1. Cd2WNbN4 (space group P-6m2): MS-B86bl average volume per atom 11.8 A^3/atom
2. HfTaNb2S8 (space group C2/m): rVV10 average volume per atom 20.5 A^3/atom
3. Fe4N3 (space group I4/mmm, no. 139), alternating spin-up and spin-down (100) planes: DFT (PBEsol) average volume per atom 8.5 A^3/atom
4. Pd4Ag5 (space group Immm, no. 71): DFT (PBEsol) average volume per atom 15.6 A^3/atom
5. Rb3TcO4 (space group I-42m, no. 121), -2% [100] uniaxial strain: DFT (PBEsol) average volume per atom 20.7 A^3/atom
6. MgPd4O8 (space group R-3m, no. 166): hybrid DFT (HSE06) average volume per atom 12.4 A^3/atom
7. Ti2Nb2Cr6CoNi (space group P2/m, no. 10): MACE-MPA-0 (machine-learned potential) average volume per atom 13.5 A^3/atom
8. Ge2H6O2S (space group Cmcm, no. 63), -2.25% [010] uniaxial strain: rVV10 average volume per atom 13.6 A^3/atom
9. ScGaNb2O8 (space group P-1, no. 2), (010) plane strained biaxially by +3%: DFT (PBEsol) average volume per atom 11.4 A^3/atom
10. Be2Cd3S4Te (space group R3m, no. 160): PET-OMat-S (machine-learned potential) average volume per atom 23.1 A^3/atom
11. C3H9ClPb (space group P21/m, no. 11): r²SCAN+rVV10+SOC average volume per atom 11.5 A^3/atom
12. YFeB (space group P4/nmm, no. 129), (001) plane strained biaxially by +3%: DFT (LDA) average volume per atom 15.3 A^3/atom
13. GaAlPAs (space group P3m1, no. 156): MS2 average volume per atom 21.7 A^3/atom
14. Hf2TiS4Se2 (space group P3m1, no. 156): rev-vdW-DF2 average volume per atom 21.9 A^3/atom
15. LaCoSnN (space group P4/nmm): DFT (PBEsol) average volume per atom 17.6 A^3/atom
16. NiWAs2 (space group P63/mmc): r²SCAN+rVV10 average volume per atom 15.1 A^3/atom
17. In2ScPd3 (space group P4/mmm, no. 123): BEEF-vdW average volume per atom 18.5 A^3/atom
18. Mg2HfAu2Ga2 (space group R-3m): PET-MAD-S 1.6 (machine-learned potential) average volume per atom 18.4 A^3/atom
19. IrNi (space group I41/amd, no. 141): DFT (LDA) average volume per atom 12.1 A^3/atom
20. PbO2 (space group Pnma, no. 62), +1% [010] uniaxial strain: DFT (r2SCAN) average volume per atom 13.5 A^3/atom [observed: unstrained PbO2 (P42/mnm): volume = 13.88 Å³/atom (diffraction)]
21. Cd3PtAu2 (space group P4/mmm, no. 123): DFT (PBEsol) average volume per atom 17.7 A^3/atom
22. BaPdF5 (space group Immm, no. 71), (001) plane strained biaxially by +1%: DFT (PBEsol) average volume per atom 19.1 A^3/atom
23. Y2Au2ZnHg2 (space group P1, no. 1): PET-MAD-S 1.6 (machine-learned potential) average volume per atom 21.7 A^3/atom
24. HfTiRh6In4 (space group Amm2, no. 38), (001) plane strained biaxially by +2%: DFT (PBEsol) average volume per atom 16.3 A^3/atom
25. Fe3RhPt2 (space group P3m1, no. 156): DFT (PBEsol) average volume per atom 13.3 A^3/atom
26. Ta2Nb2VN5 (space group P-6m2, no. 187), (0001) plane strained biaxially by +1.5%: DFT (r2SCAN) average volume per atom 10.7 A^3/atom
27. Nb2MoO8 (space group Cmm2, no. 35): PET-MAD-S 1.6 (machine-learned potential) average volume per atom 14.0 A^3/atom
28. Mg2SSe (space group I-42d, no. 122): PET-OMat-S (machine-learned potential) average volume per atom 25.0 A^3/atom
29. AsSe (space group P21/c): r²SCAN+D3(BJ) average volume per atom 26.8 A^3/atom [observed: volume = 26.68 Å³/atom (diffraction)]
30. Pd2PtC2 (space group C2, no. 5), (010) plane strained biaxially by -1.5%: hybrid DFT (HSE06) average volume per atom 12.2 A^3/atom
31. Mg2LaSbO6 (space group R3, no. 146): SevenNet-0 (machine-learned potential) average volume per atom 12.7 A^3/atom
32. Lu4ZrAg5 (space group P4/mmm, no. 123): hybrid DFT (HSE06) average volume per atom 22.3 A^3/atom